DFT results

Q: What does DFT-PBE give for the (110) Fe₂Co₂PtNi surface [P4/mmm, No. 123] (6.1 Å film)?
A: The work function φ is 4.90 eV.

Task: estimate the DFT (LDA) result for B1 lithium chloride.
Answer: direction-averaged optical dielectric constant 3.063, long-wavelength index of refraction (isotropic average) 1.750 and birefringence Δn (ne − no) 0.000
Experimentally, it has an electronic permittivity of 2.76 (square of refractive index, labelled sodium D line) and a refractive index of 1.662 (at 589 nm, 298 K).

Q: What does WC give for the (110) L21 Co₂FeAl surface (6.0 Å film) (remark: doubtful: it includes the strain energy of another functional's geometry)?
A: The surface formation energy is 2.79 J/m2.

Q: What does MACE-MPA-0 (machine-learned potential) give for H₄NiPdS₂O₁₀ [P-1, No. 2]?
A: The θD from the mean sound velocity is 362.0 K.

Task: estimate the PET-OMAD-S (machine-learned potential) result for ordered Hf₀.₅Ti₀.₅Si [P2₁/m, No. 11].
Answer: volume 15.7 Å^3/atom

Q: What does RPBE give for the (100) surface of Ga2Ta3 [P4/mbm] (10.2 Å film)?
A: The work function φ is 4.22 eV.

Task: estimate the DFT-PBE result for brookite TiO2 [Pbca].
Answer: volume 11.0 Å^3/atom
In experiments on it, the volume is 10.72 Å³/atom (diffraction).

Task: estimate the DFT (r2SCAN) result for a neutral Ta vacancy (site 1 of 2) in HfZrTa₂O₈ [Pm, No. 6] (24-atom cell).
Answer: near-Fermi-level density of states (DOS, window half-width ≈ 0.4 eV) 0.301 states/eV per atom

Q: What does DFT-PBE give for P incorporated on the O sublattice (2-fold site) in BaSr₂MgGe₂O₈ [P-3m1, No. 164] (1 in 16)?
A: The calculated widest band gap in the vicinity of the Fermi level is 2.251 eV and the calculated energy separation between the highest filled and lowest empty states is 0.000 eV.

Q: What does PET-OMat-S (machine-learned potential) give for YAg₂ [I4/mmm, No. 139]?
A: The ΔHf is -0.35 eV per atom.
Experiment gives YAg2 (I4/mmm) a formation enthalpy of -79.8 kJ/mol (high-temperature direct synthesis calorimetry).

Task: estimate the DFT-PBE result for the (001) MoCrSiGe surface [P2₁, No. 4] (4.8 Å film).
Answer: spin polarization P close to the Fermi level 35.86 % and maximum spin magnetic moment on a single atom 1.637 Bohr magnetons

Task: estimate the DFT-PBE result for the (110) bismuth orthotantalate surface [I4₁/amd, No. 141] (8.0 Å film).
Answer: surface formation energy 0.57 J/m2